DFT results

r2SCAN+D4 run on ZrGeO4 (I41/a) finished: cell volume per atom = 10.4 Å^3/atom; vs experimental value: volume 10.41 Å³/atom (diffraction)
AM05 run on B20 FeGe (P213) finished: cell volume per atom = 12.1 Å^3/atom; vs experimental value: volume 12.89 Å³/atom (diffraction)
r2SCAN+rVV10 run on CoGa2O4 (Imma) finished: cell volume per atom = 10.1 Å^3/atom
revPBE run on Co4Nb2O9 (P-3c1) finished: cell volume per atom = 11.1 Å^3/atom; vs experimental value: volume 10.93 Å³/atom (297 K, diffraction)